DFT results

## Zr3Pd2Pt2As4 in Fmm2, No. 42
PET-MAD-S 1.6 (machine-learned potential) results
average volume per atom: 20.1 Å³ per atom

## YAgS2 in C2/m, No. 12
DFT (PBEsol) results
average volume per atom: 22.3 Å³ per atom

## Ti2Ir2SiGe in P-6m2, No. 187
PET-MAD-S 1.6 (machine-learned potential) results
average volume per atom: 14.8 Å³ per atom

## CdHgZn2Se4 in Pm, No. 6
r2SCAN meta-GGA results
average volume per atom: 25.7 Å³ per atom

## BaSrGa2F10 in C2, No. 5
DFT (PBEsol) results
average volume per atom: 16.6 Å³ per atom

## AgCu3 in Imma, No. 74
r2SCAN meta-GGA results
average volume per atom: 12.9 Å³ per atom

## SiSbSe3 in R-3, No. 148
SevenNet-0+D3(BJ) (machine-learned potential) results
average volume per atom: 25.1 Å³ per atom

## ZrTaTiWC4 in Cm, No. 8
DFT (PBEsol) results
average volume per atom: 10.9 Å³ per atom

## barium zinc oxide in Pna2_1, No. 33
DFT-LDA results
average volume per atom: 16.3 Å³ per atom
measured: BaZnO2 (P3121): volume 16.84 Å³/atom (diffraction)

## Zr12C6As2PSe3 in P-62m, No. 189
r2SCAN meta-GGA results
average volume per atom: 16.4 Å³ per atom

## Sc3Ag2Ga4 in C2/m, No. 12
SevenNet-l3i5 (machine-learned potential) results
average volume per atom: 18.6 Å³ per atom

## Sn2GeTe4 in C2/m, No. 12
HISS+SOC results
average volume per atom: 30.9 Å³ per atom